Simulation summary

ThTe2 (space group P-62m) by r²SCAN+rVV10 -> density 8.62 g/cm³, energy above competing phases -44 meV/atom, cohesive energy 5.21 eV/atom, states at Fermi level 0.05 per eV per atom
GaF2 (space group Pmma) by r²SCAN+rVV10 -> volume 14.1 Å³ per atom
Bi2Rh6Cs3As4 (space group I4/mmm) by DFT (r2SCAN) -> energy of formation -0.60 eV per atom
CaSiB2O6 (space group R-3) by hybrid DFT (HSE06) -> electronic permittivity 2.89, lowest optical vibration at Γ 193 cm⁻¹, highest vibration at Γ, with the longitudinal shift 1459 cm⁻¹
LiIrB (space group Fddd) by DFT (r2SCAN) -> volume 12.1 Å³ per atom [measured: volume 12.21 Å³/atom (diffraction)]
ScAlO3 (space group C2/m) by DFT (r2SCAN) -> electronic permittivity 3.51, lowest optical vibration at Γ 116 cm⁻¹, highest vibration at Γ, with the longitudinal shift 915 cm⁻¹, mean frequency of the polar vibrations 345 cm⁻¹
Sc2YLuO6 (space group Pmn2_1), temperature: 300 by Boltzmann equation in PET-MAD, on a structure that the potential relaxed and DFT didn't -> mean lattice thermal conductivity at 300 K by the Boltzmann equation in a learned potential 2.81 W/(m K), lattice thermal conductivity in its best direction at 300 K by the Boltzmann equation in a learned potential 3.24 W/(m K), lattice thermal conductivity in its worst direction at 300 K by the Boltzmann equation in a learned potential 2.43 W/(m K), ratio of the best direction's lattice thermal conductivity to the worst's at 300 K by the Boltzmann equation in a learned potential 1.33, mean lattice thermal conductivity with one isotope of each element at 300 K by the Boltzmann equation in a learned potential 2.81 W/(m K), mean width of the phonons, as a share of their frequency, at 300 K by the Boltzmann equation in a learned potential 3.4 %
RbH (rubidium hydride) (space group Cmcm) by hybrid DFT (HSE06) -> computed least direct gap 3.87 eV [measured: RbH (Fm-3m): optical gap 4.91 eV (at an unstated temperature, by optical transmission)]
IrNa3F6 (space group R-3) by r²SCAN+rVV10 -> density 4.77 g/cm³, energy above competing phases 22 meV/atom, cohesive energy 4.10 eV/atom
Sc2AsS (space group R-3m) by phonons alone in r²SCAN, at 300 K -> mean free path of electrons at 300 K in r2SCAN 7.9 nm
Rh2Te3 (space group R-3) by PBEsol, quasi-harmonic to first order -> mean linear thermal expansion at 300 K by PBEsol 6.5 10⁻⁶/K, mean linear thermal expansion from 300 to 1000 K by PBEsol 6.7 10⁻⁶/K, mean Grüneisen parameter at 300 K by PBEsol 0.84
BaSr2Br5Cl (space group Pm) by DFT (r2SCAN) -> computed least direct gap 4.47 eV
Mg2Ti3CoBi3 (space group P63/mcm) by r²SCAN+rVV10 -> net moment 0.11 μB per atom
zircon-type scandium arsenate (space group I4_1/amd) by G0W0 from r²SCAN -> least direct gap by G0W0 from r2SCAN 6.85 eV, excess of the least direct gap over the band gap by G0W0 from r2SCAN 0.00 eV
Sn5Ba (space group P6/mmm) by DFT (PBEsol) -> density 6.99 g/cm³, states at Fermi level 0.46 per eV per atom
CsAs (space group P2_12_12_1) by r²SCAN+rVV10 -> computed Kane energy of the transition across the least direct gap 0.00 eV, computed height of the onset of absorption above the band gap 0.23 eV